compound & space group & case & method & remark & result & measured \\
\hline
VNi$_{4}$O$_{5}$ & #87 & temperature: 300 & Boltzmann equation in the hybrid HSE06 & without scattering by spins & average lattice thermal conductivity at room temperature (HSE06) 21.0 W/m·K; HSE06 Boltzmann-transport lattice thermal conductivity κ$_{l}$ along the poorest-conducting direction at room temperature 20.99 W/m·K; κ$_{L}$ anisotropy (max/min) at room temperature from the HSE06 phonon BTE 1.01 & - \\
MnPtO4 & P2/m & temperature: 300 & Boltzmann equation in the hybrid HSE06 & without scattering by spins & average lattice thermal conductivity at room temperature (HSE06) 42.3 W/m·K; HSE06 Boltzmann-transport lattice thermal conductivity κ$_{l}$ along the poorest-conducting direction at room temperature 27.06 W/m·K; κ$_{L}$ anisotropy (max/min) at room temperature from the HSE06 phonon BTE 2.48 & - \\
TaMn$_{2}$ZnON$_{3}$ & #8 & temperature: 300 & Boltzmann equation in the hybrid HSE06 & without scattering by spins & average lattice thermal conductivity at room temperature (HSE06) 12.4 W/m·K; HSE06 Boltzmann-transport lattice thermal conductivity κ$_{l}$ along the poorest-conducting direction at room temperature 10.15 W/m·K; κ$_{L}$ anisotropy (max/min) at room temperature from the HSE06 phonon BTE 1.51 & - \\
body-centered tetragonal zinc oxide & - & temperature: 300 & Boltzmann equation in the hybrid HSE06 & - & average lattice thermal conductivity at room temperature (HSE06) 32.9 W/m·K; HSE06 Boltzmann-transport lattice thermal conductivity κ$_{l}$ along the poorest-conducting direction at room temperature 30.95 W/m·K; κ$_{L}$ anisotropy (max/min) at room temperature from the HSE06 phonon BTE 1.19; avg. phonon linewidth/frequency (300 K, BTE, HSE06) 1.46 %; proportion of lattice thermal conductivity due to interband phonon tunnelling at room temperature (Boltzmann transport, HSE06) 0.59 % & ZnO (P63mc): thermal conductivity = 60 W/(m K) (ceramic, 298 K, 0.5% porosity) \\
AlBe$_{2}$CuTe$_{4}$ & #82 & temperature: 300 & Boltzmann equation in the hybrid HSE06 & - & average lattice thermal conductivity at room temperature (HSE06) 17.7 W/m·K; HSE06 Boltzmann-transport lattice thermal conductivity κ$_{l}$ along the poorest-conducting direction at room temperature 16.81 W/m·K; κ$_{L}$ anisotropy (max/min) at room temperature from the HSE06 phonon BTE 1.08; avg. phonon linewidth/frequency (300 K, BTE, HSE06) 0.75 %; proportion of lattice thermal conductivity due to interband phonon tunnelling at room temperature (Boltzmann transport, HSE06) 0.33 % & - \\
Si$_{2}$O$_{3}$Br$_{2}$ & #146 & temperature: 300 & Boltzmann equation in the hybrid HSE06 & - & average lattice thermal conductivity at room temperature (HSE06) 0.98 W/m·K; HSE06 Boltzmann-transport lattice thermal conductivity κ$_{l}$ along the poorest-conducting direction at room temperature 0.83 W/m·K; κ$_{L}$ anisotropy (max/min) at room temperature from the HSE06 phonon BTE 1.27; avg. phonon linewidth/frequency (300 K, BTE, HSE06) 3.13 %; proportion of lattice thermal conductivity due to interband phonon tunnelling at room temperature (Boltzmann transport, HSE06) 21.93 % & - \\
PtMgO$_{3}$ & #148 & temperature: 300 & Boltzmann equation in the hybrid HSE06 & - & average lattice thermal conductivity at room temperature (HSE06) 21.5 W/m·K; HSE06 Boltzmann-transport lattice thermal conductivity κ$_{l}$ along the poorest-conducting direction at room temperature 13.36 W/m·K; κ$_{L}$ anisotropy (max/min) at room temperature from the HSE06 phonon BTE 1.92; avg. phonon linewidth/frequency (300 K, BTE, HSE06) 0.88 %; proportion of lattice thermal conductivity due to interband phonon tunnelling at room temperature (Boltzmann transport, HSE06) 1.08 % & - \\
CuBeO2 & P42/mmc & temperature: 300 & Boltzmann equation in the hybrid HSE06 & without scattering by spins & average lattice thermal conductivity at room temperature (HSE06) 70.9 W/m·K; HSE06 Boltzmann-transport lattice thermal conductivity κ$_{l}$ along the poorest-conducting direction at room temperature 43.13 W/m·K; κ$_{L}$ anisotropy (max/min) at room temperature from the HSE06 phonon BTE 1.97 & - \\
cristobalite-type boron arsenate & - & temperature: 300 & Boltzmann equation in the hybrid HSE06 & - & average lattice thermal conductivity at room temperature (HSE06) 41.8 W/m·K; HSE06 Boltzmann-transport lattice thermal conductivity κ$_{l}$ along the poorest-conducting direction at room temperature 35.18 W/m·K; κ$_{L}$ anisotropy (max/min) at room temperature from the HSE06 phonon BTE 1.28; avg. phonon linewidth/frequency (300 K, BTE, HSE06) 0.76 %; proportion of lattice thermal conductivity due to interband phonon tunnelling at room temperature (Boltzmann transport, HSE06) 0.25 % & - \\
ScAlF6 & R-3 & temperature: 300 & Boltzmann equation in the hybrid HSE06 & relaxed again into space group Fm-3m & average lattice thermal conductivity at room temperature (HSE06) 5.7 W/m·K; HSE06 Boltzmann-transport lattice thermal conductivity κ$_{l}$ along the poorest-conducting direction at room temperature 5.69 W/m·K; κ$_{L}$ anisotropy (max/min) at room temperature from the HSE06 phonon BTE 1.03; avg. phonon linewidth/frequency (300 K, BTE, HSE06) 4.28 %; proportion of lattice thermal conductivity due to interband phonon tunnelling at room temperature (Boltzmann transport, HSE06) 9.77 % & - \\
TaCuO$_{3}$ & #167 & temperature: 300 & Boltzmann equation in the hybrid HSE06 & - & average lattice thermal conductivity at room temperature (HSE06) 5.46 W/m·K; HSE06 Boltzmann-transport lattice thermal conductivity κ$_{l}$ along the poorest-conducting direction at room temperature 5.10 W/m·K; κ$_{L}$ anisotropy (max/min) at room temperature from the HSE06 phonon BTE 1.21; mode-averaged phonon linewidth normalized by frequency at room temperature with the HSE06 hybrid functional 4.3 %; proportion of lattice thermal conductivity due to interband phonon tunnelling at room temperature (Boltzmann transport, HSE06) 11.11 % & - \\
SnRaO$_{3}$ & #221 & temperature: 300 & Boltzmann equation in the hybrid HSE06 & - & average lattice thermal conductivity at room temperature (HSE06) 9.4 W/m·K; HSE06 Boltzmann-transport lattice thermal conductivity κ$_{l}$ along the poorest-conducting direction at room temperature 9.44 W/m·K; κ$_{L}$ anisotropy (max/min) at room temperature from the HSE06 phonon BTE 1.00; avg. phonon linewidth/frequency (300 K, BTE, HSE06) 2.00 %; proportion of lattice thermal conductivity due to interband phonon tunnelling at room temperature (Boltzmann transport, HSE06) 2.46 % & - \\
CuPdO2 & Pmmm & temperature: 300 & Boltzmann equation in the hybrid HSE06 & without scattering by spins & average lattice thermal conductivity at room temperature (HSE06) 71.0 W/m·K; HSE06 Boltzmann-transport lattice thermal conductivity κ$_{l}$ along the poorest-conducting direction at room temperature 48.26 W/m·K; κ$_{L}$ anisotropy (max/min) at room temperature from the HSE06 phonon BTE 2.21 & - \\
Ta$_{6}$BeMg$_{2}$O$_{11}$ & #156 & temperature: 300 & Boltzmann equation in the hybrid HSE06 & - & average lattice thermal conductivity at room temperature (HSE06) 5.7 W/m·K; HSE06 Boltzmann-transport lattice thermal conductivity κ$_{l}$ along the poorest-conducting direction at room temperature 4.81 W/m·K; κ$_{L}$ anisotropy (max/min) at room temperature from the HSE06 phonon BTE 1.27; avg. phonon linewidth/frequency (300 K, BTE, HSE06) 1.98 %; proportion of lattice thermal conductivity due to interband phonon tunnelling at room temperature (Boltzmann transport, HSE06) 4.91 % & - \\
Os2GeP2S & Pm & temperature: 300 & Boltzmann equation in the hybrid HSE06 & - & average lattice thermal conductivity at room temperature (HSE06) 36.6 W/m·K; HSE06 Boltzmann-transport lattice thermal conductivity κ$_{l}$ along the poorest-conducting direction at room temperature 32.19 W/m·K; κ$_{L}$ anisotropy (max/min) at room temperature from the HSE06 phonon BTE 1.21; avg. phonon linewidth/frequency (300 K, BTE, HSE06) 0.45 %; proportion of lattice thermal conductivity due to interband phonon tunnelling at room temperature (Boltzmann transport, HSE06) 0.19 % & - \\
CaBeO2 & P3121 & temperature: 300 & Boltzmann equation in the hybrid HSE06 & - & average lattice thermal conductivity at room temperature (HSE06) 9.1 W/m·K; HSE06 Boltzmann-transport lattice thermal conductivity κ$_{l}$ along the poorest-conducting direction at room temperature 8.53 W/m·K; κ$_{L}$ anisotropy (max/min) at room temperature from the HSE06 phonon BTE 1.19; avg. phonon linewidth/frequency (300 K, BTE, HSE06) 1.66 %; proportion of lattice thermal conductivity due to interband phonon tunnelling at room temperature (Boltzmann transport, HSE06) 5.30 % & - \\
TaPt$_{2}$FeO$_{8}$ & #71 & temperature: 300 & Boltzmann equation in the hybrid HSE06 & without scattering by spins, k-mesh untested & average lattice thermal conductivity at room temperature (HSE06) 26.5 W/m·K; HSE06 Boltzmann-transport lattice thermal conductivity κ$_{l}$ along the poorest-conducting direction at room temperature 20.02 W/m·K; κ$_{L}$ anisotropy (max/min) at room temperature from the HSE06 phonon BTE 1.93 & - \\
ErCu3FeTi3O12 & R-3 & temperature: 300 & Boltzmann equation in the hybrid HSE06 & without scattering by spins & average lattice thermal conductivity at room temperature (HSE06) 2.32 W/m·K; HSE06 Boltzmann-transport lattice thermal conductivity κ$_{l}$ along the poorest-conducting direction at room temperature 2.21 W/m·K; κ$_{L}$ anisotropy (max/min) at room temperature from the HSE06 phonon BTE 1.07 & - \\
Al$_{3}$GaN$_{4}$ & #31 & temperature: 300 & Boltzmann equation in the hybrid HSE06 & - & average lattice thermal conductivity at room temperature (HSE06) 120.2 W/m·K; HSE06 Boltzmann-transport lattice thermal conductivity κ$_{l}$ along the poorest-conducting direction at room temperature 112.29 W/m·K; κ$_{L}$ anisotropy (max/min) at room temperature from the HSE06 phonon BTE 1.13; avg. phonon linewidth/frequency (300 K, BTE, HSE06) 0.26 %; proportion of lattice thermal conductivity due to interband phonon tunnelling at room temperature (Boltzmann transport, HSE06) 0.19 % & - \\
lithium lutetium fluoride & #88 & temperature: 300 & Boltzmann equation in the hybrid HSE06 & - & average lattice thermal conductivity at room temperature (HSE06) 4.8 W/m·K; HSE06 Boltzmann-transport lattice thermal conductivity κ$_{l}$ along the poorest-conducting direction at room temperature 4.45 W/m·K; κ$_{L}$ anisotropy (max/min) at room temperature from the HSE06 phonon BTE 1.22; avg. phonon linewidth/frequency (300 K, BTE, HSE06) 2.50 %; proportion of lattice thermal conductivity due to interband phonon tunnelling at room temperature (Boltzmann transport, HSE06) 9.42 % & thermal conductivity = 6 W/(m K) (scheelite, 300 K) \\
half-Heusler RuZrTe & - & temperature: 300 & Boltzmann equation in the hybrid HSE06 & - & average lattice thermal conductivity at room temperature (HSE06) 21.4 W/m·K; HSE06 Boltzmann-transport lattice thermal conductivity κ$_{l}$ along the poorest-conducting direction at room temperature 21.41 W/m·K; κ$_{L}$ anisotropy (max/min) at room temperature from the HSE06 phonon BTE 1.00; avg. phonon linewidth/frequency (300 K, BTE, HSE06) 0.30 %; proportion of lattice thermal conductivity due to interband phonon tunnelling at room temperature (Boltzmann transport, HSE06) 0.00 % & - \\
Ga$_{6}$InN$_{7}$ & #119 & temperature: 300 & Boltzmann equation in the hybrid HSE06 & - & average lattice thermal conductivity at room temperature (HSE06) 96.3 W/m·K; HSE06 Boltzmann-transport lattice thermal conductivity κ$_{l}$ along the poorest-conducting direction at room temperature 63.95 W/m·K; κ$_{L}$ anisotropy (max/min) at room temperature from the HSE06 phonon BTE 1.76; avg. phonon linewidth/frequency (300 K, BTE, HSE06) 0.20 %; proportion of lattice thermal conductivity due to interband phonon tunnelling at room temperature (Boltzmann transport, HSE06) 0.24 % & - \\
CuHoO$_{3}$ & #62 & temperature: 300 & Boltzmann equation in the hybrid HSE06 & - & average lattice thermal conductivity at room temperature (HSE06) 7.82 W/m·K; HSE06 Boltzmann-transport lattice thermal conductivity κ$_{l}$ along the poorest-conducting direction at room temperature 5.20 W/m·K; κ$_{L}$ anisotropy (max/min) at room temperature from the HSE06 phonon BTE 2.20; mode-averaged phonon linewidth normalized by frequency at room temperature with the HSE06 hybrid functional 1.5 %; proportion of lattice thermal conductivity due to interband phonon tunnelling at room temperature (Boltzmann transport, HSE06) 3.61 % & - \\
luzonite-type Ga$_{3}$InN$_{4}$ & - & temperature: 300 & Boltzmann equation in the hybrid HSE06 & - & average lattice thermal conductivity at room temperature (HSE06) 96.0 W/m·K; HSE06 Boltzmann-transport lattice thermal conductivity κ$_{l}$ along the poorest-conducting direction at room temperature 95.98 W/m·K; κ$_{L}$ anisotropy (max/min) at room temperature from the HSE06 phonon BTE 1.00; avg. phonon linewidth/frequency (300 K, BTE, HSE06) 0.20 %; proportion of lattice thermal conductivity due to interband phonon tunnelling at room temperature (Boltzmann transport, HSE06) 1.00 % & In0.25Ga0.75N (alloy, P63mc): thermal conductivity = 2.8 W/(m K) (film, 608 nm, 295 K, time-domain thermoreflectance) \\
GeVB$_{2}$O$_{6}$ & #148 & temperature: 300 & Boltzmann equation in the hybrid HSE06 & without scattering by spins & average lattice thermal conductivity at room temperature (HSE06) 24.8 W/m·K; HSE06 Boltzmann-transport lattice thermal conductivity κ$_{l}$ along the poorest-conducting direction at room temperature 16.97 W/m·K; κ$_{L}$ anisotropy (max/min) at room temperature from the HSE06 phonon BTE 1.69 & - \\
zircon-type hafnium silicate & - & temperature: 300 & Boltzmann equation in the hybrid HSE06 & - & average lattice thermal conductivity at room temperature (HSE06) 19.4 W/m·K; HSE06 Boltzmann-transport lattice thermal conductivity κ$_{l}$ along the poorest-conducting direction at room temperature 18.26 W/m·K; κ$_{L}$ anisotropy (max/min) at room temperature from the HSE06 phonon BTE 1.19; avg. phonon linewidth/frequency (300 K, BTE, HSE06) 1.00 %; proportion of lattice thermal conductivity due to interband phonon tunnelling at room temperature (Boltzmann transport, HSE06) 1.76 % & thermal conductivity = 13.3 W/(m K) (polycrystal, 97.6% dense, 303 K, laser flash and hot disk) \\
Cd2SeS & P3m1 & temperature: 300 & Boltzmann equation in the hybrid HSE06 & - & average lattice thermal conductivity at room temperature (HSE06) 10.1 W/m·K; HSE06 Boltzmann-transport lattice thermal conductivity κ$_{l}$ along the poorest-conducting direction at room temperature 9.81 W/m·K; κ$_{L}$ anisotropy (max/min) at room temperature from the HSE06 phonon BTE 1.07; avg. phonon linewidth/frequency (300 K, BTE, HSE06) 2.04 %; proportion of lattice thermal conductivity due to interband phonon tunnelling at room temperature (Boltzmann transport, HSE06) 0.57 % & - \\
AlBe$_{2}$PN$_{4}$ & #121 & temperature: 300 & Boltzmann equation in the hybrid HSE06 & - & average lattice thermal conductivity at room temperature (HSE06) 136.0 W/m·K; HSE06 Boltzmann-transport lattice thermal conductivity κ$_{l}$ along the poorest-conducting direction at room temperature 111.95 W/m·K; κ$_{L}$ anisotropy (max/min) at room temperature from the HSE06 phonon BTE 1.32; avg. phonon linewidth/frequency (300 K, BTE, HSE06) 0.19 %; proportion of lattice thermal conductivity due to interband phonon tunnelling at room temperature (Boltzmann transport, HSE06) 0.13 % & - \\
PdNiCa$_{2}$O$_{6}$ & #12 & temperature: 300 & Boltzmann equation in the hybrid HSE06 & - & average lattice thermal conductivity at room temperature (HSE06) 23.7 W/m·K; HSE06 Boltzmann-transport lattice thermal conductivity κ$_{l}$ along the poorest-conducting direction at room temperature 13.82 W/m·K; κ$_{L}$ anisotropy (max/min) at room temperature from the HSE06 phonon BTE 2.75; avg. phonon linewidth/frequency (300 K, BTE, HSE06) 0.74 %; proportion of lattice thermal conductivity due to interband phonon tunnelling at room temperature (Boltzmann transport, HSE06) 1.35 % & - \\
AlCo$_{4}$LiO$_{8}$ & #216 & temperature: 300 & Boltzmann equation in the hybrid HSE06 & - & average lattice thermal conductivity at room temperature (HSE06) 77.5 W/m·K; HSE06 Boltzmann-transport lattice thermal conductivity κ$_{l}$ along the poorest-conducting direction at room temperature 77.49 W/m·K; κ$_{L}$ anisotropy (max/min) at room temperature from the HSE06 phonon BTE 1.00; avg. phonon linewidth/frequency (300 K, BTE, HSE06) 0.26 %; proportion of lattice thermal conductivity due to interband phonon tunnelling at room temperature (Boltzmann transport, HSE06) 0.53 % & - \\
Ga$_{2}$OF$_{4}$ & #2 & temperature: 300 & Boltzmann equation in the hybrid HSE06 & - & average lattice thermal conductivity at room temperature (HSE06) 1.86 W/m·K; HSE06 Boltzmann-transport lattice thermal conductivity κ$_{l}$ along the poorest-conducting direction at room temperature 1.20 W/m·K; κ$_{L}$ anisotropy (max/min) at room temperature from the HSE06 phonon BTE 2.34; mode-averaged phonon linewidth normalized by frequency at room temperature with the HSE06 hybrid functional 6.9 %; proportion of lattice thermal conductivity due to interband phonon tunnelling at room temperature (Boltzmann transport, HSE06) 35.00 % & - \\
Al$_{2}$MgSiN$_{4}$ & #31 & temperature: 300 & Boltzmann equation in the hybrid HSE06 & - & average lattice thermal conductivity at room temperature (HSE06) 103.2 W/m·K; HSE06 Boltzmann-transport lattice thermal conductivity κ$_{l}$ along the poorest-conducting direction at room temperature 99.87 W/m·K; κ$_{L}$ anisotropy (max/min) at room temperature from the HSE06 phonon BTE 1.08; avg. phonon linewidth/frequency (300 K, BTE, HSE06) 0.29 %; proportion of lattice thermal conductivity due to interband phonon tunnelling at room temperature (Boltzmann transport, HSE06) 0.29 % & - \\